[DFT-r2SCAN] Mn-Al compound Mn5Al8 in No. 217: cell volume per atom = 14.2 Å^3/atom
[DFT-r2SCAN] Ga24MoB7N32 in No. 1: cell volume per atom = 10.4 Å^3/atom
[DFT-HSE06] Ag8Ta3Nb4SbO24 in I4/mmm: cell volume per atom = 12.3 Å^3/atom
[DFT-r2SCAN] Ti2Ta2Ni2C (titanium tantalum nickel carbide) in No. 119: cell volume per atom = 13.5 Å^3/atom
[r²SCAN+rVV10] AgNbO3 in C2/m: cell volume per atom = 13.8 Å^3/atom; vs measured: AgNbO3 (Pbcm): volume 12.15 Å³/atom (292 K, diffraction)
[r²SCAN+rVV10] TlPbCuAs2S5 in P-1: cell volume per atom = 22.9 Å^3/atom
[DFT-r2SCAN] Nd2Ir in Pnma: cell volume per atom = 26.7 Å^3/atom
[r²SCAN+rVV10] Ba3GeO4 in No. 31: cell volume per atom = 19.8 Å^3/atom
[DFT-r2SCAN] Sr2CuO4 in I4/mmm: cell volume per atom = 13.0 Å^3/atom
[r²SCAN+rVV10] IrN2 (iridium nitride) in No. 14: cell volume per atom = 9.1 Å^3/atom
[r²SCAN+U] Rb16MgFe15F48 (rubidium magnesium iron fluoride) in No. 69: cell volume per atom = 14.5 Å^3/atom
[DFT-r2SCAN] Mg-Pd-Ag compound Mg2PdAg in No. 123: cell volume per atom = 16.8 Å^3/atom
[DFT-r2SCAN] Bi2MgO5 (bismuth magnesium oxide) in No. 61: cell volume per atom = 14.0 Å^3/atom
[DFT-r2SCAN] NaEuHg6 in P-6m2: cell volume per atom = 25.3 Å^3/atom
[DFT-HSE06] AgCrF4 in P21/c: cell volume per atom = 13.7 Å^3/atom
[B3LYP] Ba8Sr7Bi8In8RhO48 in No. 1: cell volume per atom = 15.3 Å^3/atom
[DFT-HSE06] ScSbO4 in No. 14: cell volume per atom = 11.5 Å^3/atom
[r²SCAN+rVV10] Bi2OF4 in C2/c: cell volume per atom = 13.7 Å^3/atom
[r²SCAN+rVV10] La3GaBr3 in Pm-3m: cell volume per atom = 32.5 Å^3/atom; vs measured: volume 32.03 Å³/atom (diffraction)
[r²SCAN+rVV10] ZrSnO4 (zirconium tin oxide) in No. 15: cell volume per atom = 11.4 Å^3/atom
[DFT-r2SCAN] Tl2CuNbS4 (thallium copper niobium sulfide) in No. 70: cell volume per atom = 26.3 Å^3/atom
[DFT-r2SCAN] Nb5GaSi2 (niobium gallium silicide) in No. 140: cell volume per atom = 16.4 Å^3/atom
[r²SCAN+rVV10] ordered ZnTe0.5S0.5 in No. 122: cell volume per atom = 23.4 Å^3/atom
[r²SCAN+rVV10] BiZrO3F in P-1: cell volume per atom = 14.6 Å^3/atom